Q: What does r²SCAN+rVV10 give for the (001) WSeS surface in Pnma, no. 62?
A: The electron work function is 5.19 eV.

Task: estimate the DFT (r2SCAN) result for ScCo6P4 in P-6m2, no. 187.
Answer: maximum local magnetic moment 0.75 μ_B, spontaneous magnetization 0.00 T, magnitude of the spin polarization at the Fermi level 0.0 % and min(E_non-FM) − E_FM -14 meV per magnetic atom

Task: estimate the vdW-DF3-opt2 result for MgAl2Te4 in R-3m, no. 166.
Answer: computed band gap E_g 0.62 eV

Q: What does hybrid DFT (HSE06) give for Li2TiTeO6 in Pnn2?
A: The computed smallest direct band-gap energy E_g,dir is 4.23 eV.
Measurements on Li2TiTeO6 (Pnn2) find a band gap of 3.67 eV.

Task: estimate the r²SCAN+rVV10 result for the (100) surface of ThCoSi3 in I4mm (no spin).
Answer: electron work function 3.96 eV

Task: estimate the r²SCAN+rVV10 result for sulvanite-type Cu3VTe4 in P-43m, no. 215.
Answer: V/N 25.0 A^3/atom

Q: What does DFT (r2SCAN) give for TiAl2 in I41/amd, no. 141?
A: The formation energy is -0.47 eV per atom.

Q: What does DFT (r2SCAN) give for the (111) LiSr2Pt surface in Fm-3m, no. 225?
A: The surface energy is 0.08 J m⁻².

Task: estimate the DFT (PBE) result for a surface of HO–Si–CH2–Si(O)–OH dimers subjected to a strain of −1%.
Answer: energy cost of strain and steric crowding 0.71 eV per dimer and IE 5.18 eV

Q: What does r²SCAN+rVV10 give for the (010) InSnF3 surface in P-1, no. 2 (against: Si)?
A: The semilocal ionisation potential IP = E_vac − E_V is 5.50 eV and the depth of the conduction band minimum below the vacuum level in semilocal DFT is 3.38 eV.

Q: What does r²SCAN+rVV10 give for hexagonal K3Sb?
A: The ρ is 2.36 g/cm³, the ΔE vs. competing phases is -67 meV/atom and the E_coh per atom is 1.94 eV per atom.
In experiments on it, the density is 2.35 g/cm³ (hexagonal, calculated from crystal structure).

Task: estimate the DFT (r2SCAN) result for the (111) LaOs2B2 surface in Fddd, no. 70 (remark: on (111), nearest to B and Os).
Answer: activation barrier E_a for N2(ads) dissociation calculated with the r2SCAN functional 1.34 eV, DFT-r2SCAN transition-state energy for bond cleavage in N2 -0.16 eV and E_ads(dissociated N2, adjacent fragments, r2SCAN) -1.76 eV